Task: estimate the HSE06 hybrid DFT result for In4AsP3 [P-43m] (temperature: 300).
Answer: κph at 300 K along the most thermally conductive direction, from the BTE at the HSE06 level 48.48 W/mK, directionally averaged lattice thermal conductivity κL of the isotopically pure crystal at 300 K from the HSE06 phonon BTE 48.69 W/mK, HSE06-BTE ratio of four-phonon to total scattering for heat-conducting modes at T = 300 K 25.8 %, mean free path above which phonons carry half of the heat at 300 K (Boltzmann transport, HSE06) 952.6 nm, a-axis lattice thermal conductivity at 300 K (BTE, HSE06) 48.48 W/mK and b-axis lattice thermal conductivity at 300 K (HSE06, phonon BTE) 48.48 W/mK

Task: estimate the HSE06 hybrid DFT result for Sr3WO6 [P21/c] (temperature: 300).
Answer: κph at 300 K along the most thermally conductive direction, from the BTE at the HSE06 level 1.22 W/mK, directionally averaged lattice thermal conductivity κL of the isotopically pure crystal at 300 K from the HSE06 phonon BTE 1.17 W/mK, HSE06-BTE ratio of four-phonon to total scattering for heat-conducting modes at T = 300 K 14.2 %, mean free path above which phonons carry half of the heat at 300 K (Boltzmann transport, HSE06) 5.6 nm, a-axis lattice thermal conductivity at 300 K (BTE, HSE06) 1.14 W/mK and b-axis lattice thermal conductivity at 300 K (HSE06, phonon BTE) 1.17 W/mK

Task: estimate the HSE06 hybrid DFT result for Cs2I4O11 [P21] (temperature: 300).
Answer: κph at 300 K along the most thermally conductive direction, from the BTE at the HSE06 level 0.74 W/mK, directionally averaged lattice thermal conductivity κL of the isotopically pure crystal at 300 K from the HSE06 phonon BTE 0.56 W/mK, HSE06-BTE ratio of four-phonon to total scattering for heat-conducting modes at T = 300 K 16.7 %, mean free path above which phonons carry half of the heat at 300 K (Boltzmann transport, HSE06) 5.0 nm, a-axis lattice thermal conductivity at 300 K (BTE, HSE06) 0.71 W/mK and b-axis lattice thermal conductivity at 300 K (HSE06, phonon BTE) 0.44 W/mK

Q: What does HSE06 hybrid DFT give for ZnWN2 [P63mc] (temperature: 300)?
A: The κph at 300 K along the most thermally conductive direction, from the BTE at the HSE06 level is 37.15 W/mK, the directionally averaged lattice thermal conductivity κL of the isotopically pure crystal at 300 K from the HSE06 phonon BTE is 31.01 W/mK, the HSE06-BTE ratio of four-phonon to total scattering for heat-conducting modes at T = 300 K is 10.3 %, the mean free path above which phonons carry half of the heat at 300 K (Boltzmann transport, HSE06) is 51.0 nm, the a-axis lattice thermal conductivity at 300 K (BTE, HSE06) is 37.15 W/mK and the b-axis lattice thermal conductivity at 300 K (HSE06, phonon BTE) is 37.15 W/mK.

Q: What does HSE06 hybrid DFT give for the tin germanide Sn2Ge [P4_32_12] (temperature: 300)?
A: The κph at 300 K along the most thermally conductive direction, from the BTE at the HSE06 level is 7.09 W/mK, the directionally averaged lattice thermal conductivity κL of the isotopically pure crystal at 300 K from the HSE06 phonon BTE is 6.27 W/mK, the HSE06-BTE ratio of four-phonon to total scattering for heat-conducting modes at T = 300 K is 10.2 %, the mean free path above which phonons carry half of the heat at 300 K (Boltzmann transport, HSE06) is 334.6 nm, the a-axis lattice thermal conductivity at 300 K (BTE, HSE06) is 7.09 W/mK and the b-axis lattice thermal conductivity at 300 K (HSE06, phonon BTE) is 7.09 W/mK.

Q: What does HSE06 hybrid DFT give for tetragonal SrMoO4 (temperature: 300)?
A: The κph at 300 K along the most thermally conductive direction, from the BTE at the HSE06 level is 3.18 W/mK, the directionally averaged lattice thermal conductivity κL of the isotopically pure crystal at 300 K from the HSE06 phonon BTE is 3.08 W/mK, the HSE06-BTE ratio of four-phonon to total scattering for heat-conducting modes at T = 300 K is 9.6 %, the mean free path above which phonons carry half of the heat at 300 K (Boltzmann transport, HSE06) is 11.5 nm, the a-axis lattice thermal conductivity at 300 K (BTE, HSE06) is 3.18 W/mK and the b-axis lattice thermal conductivity at 300 K (HSE06, phonon BTE) is 3.18 W/mK.
As measured, it has a thermal conductivity of 4.2 W/(m K) (in the basal plane, 300 K).

Q: What does HSE06 hybrid DFT give for BaSrAlTaO6 [F-43m] (temperature: 300)?
A: The κph at 300 K along the most thermally conductive direction, from the BTE at the HSE06 level is 7.09 W/mK, the directionally averaged lattice thermal conductivity κL of the isotopically pure crystal at 300 K from the HSE06 phonon BTE is 7.10 W/mK, the HSE06-BTE ratio of four-phonon to total scattering for heat-conducting modes at T = 300 K is 9.6 %, the mean free path above which phonons carry half of the heat at 300 K (Boltzmann transport, HSE06) is 39.2 nm, the a-axis lattice thermal conductivity at 300 K (BTE, HSE06) is 7.09 W/mK and the b-axis lattice thermal conductivity at 300 K (HSE06, phonon BTE) is 7.09 W/mK.

Q: What does HSE06 hybrid DFT give for rock-salt CaSe [Fm-3m] (temperature: 300)?
A: The κph at 300 K along the most thermally conductive direction, from the BTE at the HSE06 level is 15.00 W/mK, the directionally averaged lattice thermal conductivity κL of the isotopically pure crystal at 300 K from the HSE06 phonon BTE is 16.46 W/mK, the HSE06-BTE ratio of four-phonon to total scattering for heat-conducting modes at T = 300 K is 13.5 %, the mean free path above which phonons carry half of the heat at 300 K (Boltzmann transport, HSE06) is 34.8 nm, the a-axis lattice thermal conductivity at 300 K (BTE, HSE06) is 15.00 W/mK and the b-axis lattice thermal conductivity at 300 K (HSE06, phonon BTE) is 15.00 W/mK.